Computed values

Q: What does HSE06 give for CaCdGa3 (I-4m2) (remark: doubtful: it includes the strain energy of another functional's geometry)?
A: The formation energy from the elements is -0.35 eV per atom.

Q: What does PBEsol give for Sc2IrNi (Fm-3m)?
A: The formation energy from the elements is -0.78 eV per atom.

Task: estimate the r2SCAN+D3(BJ) result for a freestanding sheet of gallium selenide.
Answer: formation energy from the elements -0.63 eV per atom

Q: What does rVV10 give for ZrSnS2Se2 (Cm)?
A: The formation energy from the elements is -0.90 eV per atom.

Task: estimate the WC result for BaSrMg2Co2Ga4 (P4/mmm) (1 + 1 superlattice) (remark: doubtful: it includes the strain energy of another functional's geometry).
Answer: formation energy from the elements -0.30 eV per atom

When Mo3Si (Pm-3n) is measured, the formation enthalpy is -27.82 kcal/mol (298 K).
Task: estimate the LDA result for A15 trimolybdenum silicide (remark: doubtful: it includes the strain energy of another functional's geometry).
Answer: formation energy from the elements -0.36 eV per atom

Task: estimate the AM05 result for Ti3Nb3Si2 (Pmm2) (m/n superlattice, m = 1, n = 1).
Answer: formation energy from the elements -0.39 eV per atom

Q: What does SevenNet-0 (machine-learned potential) give for Mo2W2Ir2PtAg (Pm) (2 + 2 superlattice)?
A: The formation energy from the elements is -0.16 eV per atom.

Q: What does vdW-DF2 give for NaLiSc2S4 (P3m1) (m/n superlattice, m = 1, n = 1)?
A: The formation energy from the elements is -1.97 eV per atom.

In experiments on MoC (P-6m2), the formation enthalpy is -8.4 kJ/mol, or -0.0435 eV/atom (simple hexagonal, 298 K).
Q: What does optB88-vdW give for gamma-molybdenum monocarbide (P-6m2) (remark: doubtful: it includes the strain energy of another functional's geometry)?
A: The formation energy from the elements is -0.26 eV per atom.

Q: What does r2SCAN+D3(BJ) give for a freestanding sheet of Ag2BrI?
A: The formation energy from the elements is -0.41 eV per atom.

In experiments on Y2O3 (Ia-3), the formation enthalpy is -1900 kJ/mol, or -3.9 eV/atom (298 K).
Q: What does BLYP give for A-type yttrium oxide (P-3m1)?
A: The formation energy from the elements is -3.85 eV per atom.

Q: What does SCAN+rVV10 give for ZnCd5Se2Te4 (P3m1) (remark: doubtful: it includes the strain energy of another functional's geometry)?
A: The formation energy from the elements is -0.50 eV per atom.

Task: estimate the PET-OMat-S (machine-learned potential) result for Y2Ni2Au (Cmmm).
Answer: formation energy from the elements -0.63 eV per atom

Task: estimate the RPA@r2SCAN result for Ag4InBi (F-43m).
Answer: formation energy from the elements 0.03 eV per atom

Task: estimate the PBEsol result for Rb2ZrBr6 (Fm-3m).
Answer: formation energy from the elements -1.79 eV per atom

Q: What does PBEsol give for Sn4S2Se5Te (P3m1) (remark: doubtful: it includes the strain energy of another functional's geometry)?
A: The formation energy from the elements is -0.33 eV per atom.

Q: What does LAK give for ZrSe (Cmcm) (remark: doubtful: it includes the strain energy of another functional's geometry)?
A: The formation energy from the elements is -1.27 eV per atom.

Q: What does rev-vdW-DF2 give for PNBr2 (Cmc21)?
A: The formation energy from the elements is -0.48 eV per atom.

Task: estimate the PET-MAD-S 1.6 (machine-learned potential) result for Hf2TaNbSi2 (Pma2) (m/n superlattice, m = 1, n = 1).
Answer: formation energy from the elements -0.71 eV per atom

Task: estimate the HSE06 result for NaPoS2 (I41/amd) (remark: doubtful: it includes the strain energy of another functional's geometry).
Answer: formation energy from the elements -0.50 eV per atom

Task: estimate the rVV10 result for a sheet of Mg2Ga2S5.
Answer: formation energy from the elements -1.14 eV per atom

Task: estimate the HSE06 result for Co2LiGe (Fm-3m) (remark: doubtful: it includes the strain energy of another functional's geometry).
Answer: formation energy from the elements -0.01 eV per atom

Q: What does PBEsol give for MnFeCo2Ge2 (Pmc21) (m/n superlattice, m = 1, n = 1)?
A: The formation energy from the elements is -0.18 eV per atom.

Experiment gives IrSi (Pnma) a formation enthalpy of -128.8 kJ/mol (powder, high-temperature direct synthesis calorimetry).
Q: What does PET-OMat-S (machine-learned potential) give for MnP-type iridium monosilicide?
A: The formation energy from the elements is -0.69 eV per atom.

Task: estimate the LDA result for Ge2InGaBi2Se2 (P3m1) (m/n superlattice, m = 1, n = 1) (remark: doubtful: it includes the strain energy of another functional's geometry).
Answer: formation energy from the elements -0.14 eV per atom

Task: estimate the vdW-DF-cx result for Nb5RuSiGe (Pmm2) (m/n superlattice, m = 1, n = 1) (remark: doubtful: it includes the strain energy of another functional's geometry).
Answer: formation energy from the elements -0.45 eV per atom

Task: estimate the rev-vdW-DF2 result for Ga2Bi2SeS (Cm) (m/n superlattice, m = 1, n = 1).
Answer: formation energy from the elements -0.35 eV per atom

Q: What does rMS-RPBEl give for Rh2Ag (P-3m1)?
A: The formation energy from the elements is 0.17 eV per atom.

Q: What does SevenNet-0 (machine-learned potential) give for Sc4RuCu2Ga (R-3m)?
A: The formation energy from the elements is -0.51 eV per atom.

Q: What does LDA give for Hf2ZrTiSi4 (Pm) (remark: doubtful: it includes the strain energy of another functional's geometry)?
A: The formation energy from the elements is -0.89 eV per atom.

Q: What does PBEsol give for TaNbWAl (P4mm) (m/n superlattice, m = 1, n = 1)?
A: The formation energy from the elements is -0.11 eV per atom.